First-principles data

[DFT-PBE] ordered Si0.5Ge0.5 (P63mc, no. 186): length of lattice vector a = 3.950 Å, lattice parameter c = 19.59 Å, calculated density = 3.789 g/cm³, average distance from each atom to its closest neighbor = 2.422 Å, smallest first-neighbour distance of germanium = 2.425 Å, first-shell Ge bond distance (max.) = 2.449 Å
[PET-MAD-S 1.6 (machine-learned potential)] Nb-Mo compound NbMo (Pm-3m, no. 221): mean atomic volume = 17 Å³ per atom
[DFT-PBE] tin cadmium selenide SnCdSe2, 2D slab (remark: doubtful): ionization potential (IP) = 4.8 eV
[optB88-vdW] TaSnSe4 (P-3m1), +1.5% biaxial strain in the (0001) plane: near-Fermi-level density of states (DOS, window half-width ≈ 0.2 eV) = 0.428 states/eV per atom, total energy per atom referenced to zero strain = 4.920 meV atom⁻¹, mean in-plane stress (negative in compression) = 1.899 GPa
[PET-OMat-S (machine-learned potential)] Mg2SnGeO6 (R3, no. 146), +4.5% shear strain between [1-100] and [0001]: total energy per atom referenced to zero strain = 4.517 meV atom⁻¹, shearing stress (τ) = 2.901 GPa
[DFT-PBEsol] HfTiO4 (I-4m2), -2.4% biaxial strain in the (001) plane, other dimensions held (remark: without LO-TO splitting): highest-frequency Γ mode without LO–TO splitting = 758 cm-1
[DFT-PBE] Bi2Te2Se, 2D slab: CBM depth below vacuum = 4.6 eV
[DFT-PBE] hexagonal close-packed Ni: mean atomic volume = 11 Å³ per atom [experiment: Ni (Fm-3m): volume = 10.94 Å³/atom (diffraction)]
[GW (G₀W₀@PBE)] aluminum arsenide AlAs, -3% uniaxial strain along [111]: computed electronic band gap = 1.8 eV [experiment: unstrained AlAs (cubic, F-43m): band gap = 2.16 eV (indirect)]
[DFT (LDA)] NaCu2 (Fd-3m), on the lattice of NaAg2 (remark: without LO-TO splitting): highest-frequency Γ mode without LO–TO splitting = 164 cm-1
[DFT-PBEsol] BAlAsSb (R3m, no. 160): calculated density = 4.745 g/cm³, average distance from each atom to its closest neighbor = 2.226 Å, length of lattice vector a = 3.839 Å, lattice parameter c = 19.29 Å, average distance from the B site to its 4 nearest neighbors = 2.273 Å
[DFT-PBE] platinum gallium phosphide Pt5GaP (P4/mmm, no. 123): calculated density = 16.55 g/cm³, average distance from each atom to its closest neighbor = 2.546 Å, length of lattice vector a = 3.945 Å, lattice parameter c = 6.941 Å, average distance from the Ga site to its 12 nearest neighbors = 2.811 Å [experiment: a = 3.897, c = 6.651 Å (tetragonal)]
[DFT-PBE] ordered SnS0.5Se0.5 (R-3m, no. 166): calculated density = 5.481 g/cm³, average distance from each atom to its closest neighbor = 2.958 Å, length of lattice vector a = 4.212 Å, lattice parameter c = 20.61 Å, average distance from the Sn site to its 6 nearest neighbors = 2.978 Å
[DFT-PBEsol] ordered Al0.8Ga0.2N (R3m, no. 160), +0.8% biaxial strain in the (0001) plane: computed E_g^dir = 3.093 eV
[DFT (LDA)] ruthenium cobalt silicide RuCo3Si4 (R3, no. 146), -2% biaxial strain in the (0001) plane: near-Fermi-level density of states (DOS, window half-width ≈ 0.2 eV) = 0.694 states/eV per atom, near-E_F spin polarization = -6.54 %, maximum local spin moment = 0.081 Bohr magnetons
[DFT-PBE] NiFe (R-3m), +0.8% biaxial strain in the (0001) plane: length of lattice vector a = 2.536 Å, lattice parameter c = 12.34 Å, calculated density = 8.301 g/cm³, average distance from each atom to its closest neighbor = 2.525 Å, smallest first-neighbour distance of iron = 2.525 Å, first-shell Fe bond distance (max.) = 2.536 Å [experiment: unstrained NiFe (tetrataenite, P4/mmm): density = 8.275 g/cm³ (calculated from cell)]